Simulation summary

Compound & Space group & System & Method & Result & experiment \\
\hline
tetragonal BiC$_{2}$GaSc$_{6}$ & P4/mmm, #123 & +1% uniaxial strain along [001] & DFT (PBEsol) & unit-cell parameter a 4.469 angstrom; cell length c 9.016 angstrom; crystal density 5.280 g/cm^3; mean NN distance 2.419 angstrom; shortest Sc–X distance (X in the first shell) 2.237 angstrom; maximum distance from Sc to its first-shell neighbors 2.258 angstrom & - \\
In$_3$GaAlSb$_5$ & #8 & -3% biaxial strain in the (100) plane & DFT (PBE) & unit-cell parameter a 15.20 angstrom; cell length b 4.444 angstrom; cell length c 10.86 angstrom; crystal density 5.365 g/cm^3; mean NN distance 2.711 angstrom; shortest Ga–X distance (X in the first shell) 2.643 angstrom & - \\
CuSnO2 & P4mm & - & PBE+D3(BJ) & unit-cell parameter a 3.859 angstrom; crystal density 5.885 g/cm^3; mean NN distance 2.035 angstrom; shortest Cu–X distance (X in the first shell) 1.962 angstrom; maximum distance from Cu to its first-shell neighbors 1.962 angstrom & - \\
tetragonal O$_{6}$Pb$_{2}$SnZr & P4mm, #99 & -1.2% uniaxial strain along [001] & DFT (PBEsol) & unit-cell parameter a 5.814 angstrom; cell length c 4.137 angstrom; crystal density 8.554 g/cm^3; mean NN distance 2.137 angstrom; shortest Zr–X distance (X in the first shell) 1.981 angstrom; maximum distance from Zr to its first-shell neighbors 2.156 angstrom & - \\
rhombohedral ClCuGaP & R3m, #160 & +3% uniaxial strain along [0001] & DFT (PBE) & unit-cell parameter a 3.856 angstrom; cell length c 19.96 angstrom; crystal density 3.871 g/cm^3; mean NN distance 2.317 angstrom; shortest P–X distance (X in the first shell) 2.211 angstrom; maximum distance from P to its first-shell neighbors 2.330 angstrom & - \\
YSc4N5 & Immm & - & DFT (PBE) & unit-cell parameter a 3.243 angstrom; cell length b 4.612 angstrom; cell length c 16.26 angstrom; crystal density 4.627 g/cm^3; mean NN distance 2.256 angstrom & - \\
Sn2PbSi & R3m & -2% uniaxial strain along [0001] & r2SCAN meta-GGA & unit-cell parameter a 4.542 angstrom; cell length c 21.72 angstrom; crystal density 6.070 g/cm^3; mean NN distance 2.676 angstrom; shortest Pb–X distance (X in the first shell) 2.739 angstrom; maximum distance from Pb to its first-shell neighbors 2.889 angstrom & - \\
delafossite CoO$_{2}$Pd & - & +2.4% uniaxial strain along [11-20] & DFT (PBE) & unit-cell parameter a 2.862 angstrom; cell length c 17.77 angstrom; crystal density 7.678 g/cm^3; mean NN distance 1.932 angstrom; shortest Pd–X distance (X in the first shell) 2.009 angstrom; maximum distance from Pd to its first-shell neighbors 2.009 angstrom & unstrained CoO2Pd (delafossite 3R, R-3m): a = 2.831, c = 17.746 Å (hexagonal setting, powder X-ray diffraction) \\